Computed values

SrCaFe<sub>2</sub>O<sub>6</sub> [P4/mmm], (100) biaxial strain, ε = -3% | GGA-PBE | lattice parameter c: 7.397 Å | ρ: 5.194 g/cm^3 | mean distance to the closest neighbouring atom: 2.021 Å | minimum distance from Ca to its nearest neighbors: 2.570 Å | longest Ca–neighbour distance in the first coordination sphere: 2.694 Å | (100) out-of-plane strain: 2.423 %
Ga<sub>2</sub>CS [P3m1] | GGA-PBEsol | lattice parameter c: 6.135 Å | ρ: 4.686 g/cm^3
CdZnO2 [P-4m2], -0.75% uniaxial strain along [100] | GGA-PBEsol | lattice parameter c: 4.940 Å | ρ: 6.280 g/cm^3 | mean distance to the closest neighbouring atom: 2.035 Å | minimum distance from Cd to its nearest neighbors: 2.188 Å | longest Cd–neighbour distance in the first coordination sphere: 2.189 Å | average transverse strain: 0.285 %
CaSrTi<sub>2</sub>O<sub>6</sub> [P4mm] | GGA-PBE (remark: doubtful) | lattice parameter c: 8.039 Å
MnFePd<sub>3</sub>Ni<sub>3</sub> [P-4m2], (100) biaxial strain, ε = -0.8% | GGA-PBEsol | lattice parameter c: 7.345 Å | ρ: 10.11 g/cm^3 | mean distance to the closest neighbouring atom: 2.532 Å | minimum distance from Mn to its nearest neighbors: 2.604 Å | longest Mn–neighbour distance in the first coordination sphere: 2.706 Å | (100) out-of-plane strain: 0.967 %
Li2InSb [P4/mmm], +0.8% biaxial strain in the (001) plane | GGA-PBEsol (remark: doubtful: the k-mesh, or the interpolation on it, may be too coarse) | lattice parameter c: 6.957 Å | ρ: 5.201 g/cm^3 | mean distance to the closest neighbouring atom: 2.951 Å | minimum distance from Sb to its nearest neighbors: 2.940 Å | longest Sb–neighbour distance in the first coordination sphere: 2.940 Å | (001) out-of-plane strain: -0.573 %
NiAs-type molybdenum mononitride [P6<sub>3</sub>/mmc], +3% uniaxial deformation along [11-20] | GGA-PBEsol | lattice parameter c: 5.604 Å | ρ: 9.179 g/cm^3 | mean distance to the closest neighbouring atom: 2.161 Å | minimum distance from N to its nearest neighbors: 2.161 Å | longest N–neighbour distance in the first coordination sphere: 2.171 Å | average transverse strain: -0.724 % [measured: unstrained MoN (hexagonal): density = 9.18 g/cm³ (theoretical (full) density)]
SRO (SrRuO<sub>3</sub>) [I4/mcm], +0.75% uniaxial deformation along [100] | GGA-PBEsol | lattice parameter c: 7.897 Å | ρ: 6.593 g/cm^3 | mean distance to the closest neighbouring atom: 2.086 Å | minimum distance from O to its nearest neighbors: 1.974 Å | longest O–neighbour distance in the first coordination sphere: 1.977 Å | average transverse strain: -0.239 % [measured: unstrained SrRuO3 (orthorhombic, Pnma): density = 6.484 g/cm³]
ScPb<sub>2</sub>SbO<sub>6</sub> [P4/mmm], (100) biaxial strain, ε = +3.6% | r²SCAN | lattice parameter c: 4.219 Å | ρ: 8.035 g/cm^3 | mean distance to the closest neighbouring atom: 2.168 Å | minimum distance from Sc to its nearest neighbors: 2.110 Å | longest Sc–neighbour distance in the first coordination sphere: 2.123 Å | (100) out-of-plane strain: -2.542 %
ScCu<sub>2</sub>InS<sub>4</sub> [I-4], (100) biaxial strain, ε = +0.75% | GGA-PBEsol | lattice parameter c: 11.19 Å | ρ: 4.174 g/cm^3 | mean distance to the closest neighbouring atom: 2.336 Å | minimum distance from S to its nearest neighbors: 2.293 Å | longest S–neighbour distance in the first coordination sphere: 2.476 Å | (100) out-of-plane strain: -1.159 %
D022 Mn<sub>3</sub>Ga [I4/mmm], +1% uniaxial deformation along [100] | GGA-PBEsol | lattice parameter c: 6.940 Å | ρ: 8.067 g/cm^3 | mean distance to the closest neighbouring atom: 2.531 Å | minimum distance from Mn to its nearest neighbors: 2.528 Å | longest Mn–neighbour distance in the first coordination sphere: 2.638 Å | average transverse strain: -0.456 % [measured: unstrained Mn3Ga (I4/mmm): a = 3.909, c = 7.098 Å (300 K, powder XRD); unstrained Mn3Ga (tetragonal, I4/mmm): density = 7184 kg/m³ (300 K, from X-ray cell)]
SbNbBi<sub>2</sub>Br<sub>2</sub> [P-6m2] | PBE+D3(BJ) (remark: doubtful) | lattice parameter c: 15.23 Å
KLiHI [P4mm], (100) biaxial strain, ε = -1.5% | GGA-PBE | lattice parameter c: 6.867 Å | ρ: 2.626 g/cm^3 | mean distance to the closest neighbouring atom: 2.389 Å | minimum distance from K to its nearest neighbors: 2.902 Å | longest K–neighbour distance in the first coordination sphere: 2.902 Å | (100) out-of-plane strain: 0.275 %
ordered CoGa<sub>0.5</sub>Al<sub>0.5</sub> [P4/mmm], (100) biaxial strain, ε = +1.6% | GGA-PBE | lattice parameter c: 5.809 Å | ρ: 7.447 g/cm^3 | mean distance to the closest neighbouring atom: 2.494 Å | minimum distance from Co to its nearest neighbors: 2.493 Å | longest Co–neighbour distance in the first coordination sphere: 2.499 Å | (100) out-of-plane strain: -1.543 %
Hf4Zr3C3N4 [I4mm], +2% uniaxial strain along [100] | GGA-PBE | lattice parameter c: 32.23 Å | ρ: 10.32 g/cm^3 | mean distance to the closest neighbouring atom: 2.286 Å | minimum distance from C to its nearest neighbors: 2.259 Å | longest C–neighbour distance in the first coordination sphere: 2.323 Å | average transverse strain: -0.427 %
MgB2H8 [P42nm], +1% biaxial strain in the (100) plane | r²SCAN | lattice parameter c: 5.638 Å | ρ: 0.956 g/cm^3 | mean distance to the closest neighbouring atom: 1.289 Å | minimum distance from B to its nearest neighbors: 1.206 Å | longest B–neighbour distance in the first coordination sphere: 1.222 Å | (100) out-of-plane strain: -1.083 % [measured: unstrained MgB2H8 (P42nm): a = 5.44, c = 6.15 Å (synchrotron powder X-ray diffraction); unstrained MgB2H8 (δ, P42nm): density = 0.987 g/cm³]
beryllium chloride (BeCl<sub>2</sub>) [P-3m1], -1.6% uniaxial deformation along [1-100] | PBE+D3(BJ) (remark: doubtful) | lattice parameter c: 5.761 Å
LiBiO<sub>2</sub> [P4mm], (100) biaxial strain, ε = +3% | PBE+D3(BJ) | lattice parameter c: 3.658 Å | ρ: 7.301 g/cm^3 | mean distance to the closest neighbouring atom: 2.041 Å | minimum distance from Li to its nearest neighbors: 1.949 Å | longest Li–neighbour distance in the first coordination sphere: 2.036 Å | (100) out-of-plane strain: -3.575 %
Ruddlesden-Popper Sr<sub>2</sub>HfO<sub>4</sub>, +1% uniaxial deformation along [100] | GGA-PBE | lattice parameter c: 12.79 Å | ρ: 6.348 g/cm^3 | mean distance to the closest neighbouring atom: 2.173 Å | minimum distance from O to its nearest neighbors: 2.055 Å | longest O–neighbour distance in the first coordination sphere: 2.098 Å | average transverse strain: -0.186 %
ordered FeS<sub>0.5</sub>Te<sub>0.5</sub> [P-6m2] | GGA-PBE (remark: doubtful) | lattice parameter c: 5.376 Å
MoWN2 [P3m1], +0.5% biaxial strain in the (10-10) plane | GGA-PBE | lattice parameter c: 23.06 Å | ρ: 12.52 g/cm^3 | mean distance to the closest neighbouring atom: 2.183 Å | minimum distance from N to its nearest neighbors: 2.174 Å | longest N–neighbour distance in the first coordination sphere: 2.210 Å | (10-10) out-of-plane strain: -0.351 %
HfZr<sub>2</sub>TiO<sub>8</sub> [I-4], (110) biaxial strain, ε = +0.5% | GGA-PBE | lattice parameter c: 10.59 Å | ρ: 6.590 g/cm^3 | mean distance to the closest neighbouring atom: 1.981 Å | minimum distance from Ti to its nearest neighbors: 1.856 Å | longest Ti–neighbour distance in the first coordination sphere: 1.870 Å | (110) out-of-plane strain: -0.726 %
bct Sn [I4/mmm], -1.2% uniaxial strain along [100] | r²SCAN | lattice parameter c: 3.449 Å | ρ: 7.300 g/cm^3 | mean distance to the closest neighbouring atom: 3.287 Å | minimum distance from Sn to its nearest neighbors: 3.287 Å | longest Sn–neighbour distance in the first coordination sphere: 3.449 Å | average transverse strain: 0.442 % [measured: unstrained Sn (I4/mmm): a = 3.182, c = 5.831 Å (diffraction); unstrained Sn (white tin, I41/amd): density = 7.3 g/cm³ (293 K)]
defect chalcopyrite cadmium gallium selenide, (110) biaxial strain, ε = -0.75% | r²SCAN | lattice parameter c: 10.73 Å | ρ: 5.210 g/cm^3 | mean distance to the closest neighbouring atom: 2.451 Å | minimum distance from Cd to its nearest neighbors: 2.651 Å | longest Cd–neighbour distance in the first coordination sphere: 2.658 Å | (110) out-of-plane strain: 0.538 % [measured: unstrained CdGa2Se4 (I-4): a = 5.743, c = 10.756 Å (structure refinement); unstrained CdGa2Se4 (defect chalcopyrite, I-4): density = 5.32 g/cm³]